Calculated properties

According to HSE06, NaLuSe₂ (No. 166) (lattice parameters set to NaGdSe₂ values) has a calculated lowest direct band-gap energy E_dir of 3.732 eV. According to PBEsol, HfO2 (Pbcn) (+1.5% uniaxial strain along [001]) has a volume per atom of 12.2 Å^3/atom. Measurements on unstrained HfO2 (P21/c) find a volume of 11.53 Å³/atom (diffraction). According to PBEsol, TiCu₂Al (No. 123) has a density of electronic states g(E) within roughly 0.2 eV on either side of the Fermi level of 0.629 states/eV per atom, an average electron speed at the Fermi level of 4.623 10⁵ m/s, a DOS spin polarization near EF of 2.96 % and a highest spin magnetic moment among all atomic sites of 0.496 μB. At the r2SCAN level, MgCdCo₂Te₄ (No. 119) shows a density of electronic states g(E) within roughly 0.2 eV on either side of the Fermi level of 0.454 states/eV per atom, a DOS spin polarization near EF of 9.08 % and a highest spin magnetic moment among all atomic sites of 1.420 μB. At the r2SCAN level, TaNbAsO₇F (No. 38) shows a formation enthalpy of -2.47 eV/atom. At the HSE06 level, ScS₄ (No. 124) (remark: doubtful: it includes the strain energy of another functional's geometry) shows a formation enthalpy of -0.80 eV/atom. At the HSE06 level, In₂PAs (No. 164) (P3̄m1 site ordering, fraction of unlike pairs = 25%) shows a calculated energy band gap of 0.00 eV. According to mBJ, Mg₃ZnSeS₂Te (No. 5) has a mh* (harmonic average over directions) of 0.735 m_e.